DFT results

PBE0 gives HfTi₂GeO₈ [No. 12] a computed bandgap energy of 4.2 eV.
WC gives TaVN₂ [No. 150] a computed bandgap energy of 0.0 eV.
In the lab, CaTe (Fm-3m) shows an optical gap of 4.1 eV. DFT-LDA predicts that CaTe [P63/mmc] has a computed bandgap energy of 1.4 eV.
HSE predicts that Hf₂Ti₂Al₃ [No. 191] has a computed bandgap energy of 0.0 eV.
r²SCAN predicts that GaAl2As3 [I-4m2] (+2% uniaxial strain along [001]) has a computed bandgap energy of 1.7 eV.
vdW-DF-cx predicts that La₅LiS₈ [No. 82] has a computed bandgap energy of 1.9 eV.
r²SCAN gives ScMnPt₂ [No. 139] (on the lattice of TiMnPt2) a computed bandgap energy of 0.0 eV.
r2SCAN+SOC predicts that Cd3ZnSTe3 [Amm2] has a computed bandgap energy of 0.2 eV.
In the lab, TaB2 (P6/mmm) shows a band gap of 0 eV (metallic, no gap). GGA-PBEsol gives TaB₂ [No. 141] a computed bandgap energy of 0.0 eV.
DD-RSH-CAM gives CsIF6 [R-3] a computed bandgap energy of 7.9 eV.
DSH gives In₃GaTeSe₂S [No. 6] a computed bandgap energy of 1.7 eV.
HSE predicts that Al₄P₃Sb [No. 38] (-3.6% uniaxial strain along [100], other dimensions held) has a computed bandgap energy of 0.5 eV.
PBEsol0 gives Hf₂ZrGeO₈ [No. 82] a computed bandgap energy of 6.8 eV.
HSE predicts that SrZnCu₂As₂ [No. 164] has a computed bandgap energy of 0.0 eV.
HISS gives Ba₂CaNbO₆ [No. 12] (-1.5% uniaxial strain along [100]) a computed bandgap energy of 0.0 eV.
DFT-LDA gives HfFe₅ [No. 216] (+2.4% uniaxial strain along [110]) a computed bandgap energy of 0.0 eV.
HSE predicts that PdNiF₆ [No. 148] (+0.75% shear strain between [0001] and [11-20]) has a computed bandgap energy of 3.6 eV.
HISS predicts that Ag2Al2SeS3 [C2] has a computed bandgap energy of 3.5 eV.
LMBJ gives BaPtAs₂O₈ [No. 12] a computed bandgap energy of 2.8 eV.
HSE12s predicts that Hf₂S [No. 164] has a computed bandgap energy of 0.0 eV.
PBEsol+D3(BJ) gives CdZn₃SeTe₃ [No. 38] a computed bandgap energy of 0.9 eV.
PBEsol+DMFT gives ScCoIr₂B₂ [No. 66] a computed bandgap energy of 0.0 eV.
B1WC gives Sc₂ZnGeN₄ [No. 82] a computed bandgap energy of 3.9 eV.
HISS+SOC gives In3Ga2AsSb4 [R3m] (-1.5% uniaxial strain along [0001]) a computed bandgap energy of 0.3 eV.